Computed values

AgZn2TlS4 in I-42m
functional: DFT-HSE06
average volume per atom: 22.6 Å³ per atom

BaGa4O7 in P63/m
functional: HISS
average volume per atom: 12.6 Å³ per atom

Ca3WO6 in R-3
functional: DFT-PBEsol
average volume per atom: 13.8 Å³ per atom
experiment: Ca3WO6 (P21/c): volume = 12.91 Å³/atom (diffraction)

KAgSe in P4/nmm
functional: DFT-PBEsol
average volume per atom: 25.1 Å³ per atom
experiment: volume = 25.84 Å³/atom (diffraction)